When Mo8P5 (space group Pm, No. 6) is calculated with DFT-r2SCAN, the cell volume per atom is 14.3 Å³ per atom. Experimentally, it has a volume of 14.29 Å³/atom (diffraction). We ran r2SCAN+rVV10 on BaY2S4 (space group Pnma, No. 62) and found that its cell volume per atom is 25.5 Å³ per atom. When trimagnesium dinitride (space group R-3c, No. 167) is calculated with DFT-r2SCAN, the cell volume per atom is 12.0 Å³ per atom. When SrInF5 (space group C2/c, No. 15) is calculated with DFT-r2SCAN, the cell volume per atom is 17.8 Å³ per atom.